In experiments on bulk HfTe5 (Cmcm), the band gap is 0.03 eV (single crystal, Arrhenius fit of resistivity). Within HSE06+D3, a free-standing 2D crystal of HfTe5 in #8 (1-layer) is found to have a calculated minimum direct energy gap of 1.081 eV.

ordered Cd0.2Zn0.8S0.4Se0.6 in #44 was studied in DFT-HSE06, where its calculated minimum direct energy gap equals 2.233 eV.

Within DFT-HSE06, ordered HgSe0.6Te0.4 (010) in #44 (11.1 Å slab) is found to have a calculated minimum direct energy gap of 0.869 eV.

A free-standing 2D crystal of ordered ZrS1.75Se0.25 in #8 (3 layers thick) was studied in TASK, where its calculated minimum direct energy gap equals 1.759 eV.

Within DFT-HSE06, the (001) surface of ZrSi2O6 in C2/c (10.2 Å film) is found to have a calculated minimum direct energy gap of 5.428 eV.

Within DFT (LDA), BiKSSe in #160 is found to have a calculated minimum direct energy gap of 1.545 eV.

Within DFT-PBEsol, Mg2AgInS4 in Cm is found to have a calculated minimum direct energy gap of 0.572 eV.

ZnSrOTe (100) in #36 (10.6 Å slab) was studied in HISS, where its calculated minimum direct energy gap equals 3.363 eV.

Within DFT-HSE06, Cu2MgSe2 (11-20) in #166 (15.7 Å slab) is found to have a calculated minimum direct energy gap of 1.491 eV.

ordered In0.8Ga0.2P0.2As0.8 in #8 was studied in DFT-r2SCAN, where its calculated minimum direct energy gap equals 0.351 eV.

Within DFT-PBEsol, Ta2Mg2O7 in #2 is found to have a calculated minimum direct energy gap of 3.987 eV.

Nb2Sn3S6Se4 in Cm was studied in TASK, where its calculated minimum direct energy gap equals 0.461 eV.

Within HISS+SOC, the (11-20) surface of KLuO2 in P63/mmc (8.4 Å film) is found to have a calculated minimum direct energy gap of 3.488 eV.

In the lab, Pb0.8Sn0.2Te (alloy, Fm-3m) shows a band gap of 0.21 eV (300 K, p-type, electrolyte contact, near-surface region, capacitance-voltage extrapolation). Within DFT (LDA), SnPb4Te5 (100) in #71 (4.5 Å slab) is found to have a calculated minimum direct energy gap of 1.093 eV.

A free-standing 2D crystal of ordered Sn0.8Ge0.2Se2 in #12 (2 layers thick) was studied in HSE06+D3, where its calculated minimum direct energy gap equals 1.208 eV.

Within HISS+SOC, Al2CuAgSe4 (100) in #121 (5.6 Å slab) is found to have a calculated minimum direct energy gap of 1.976 eV.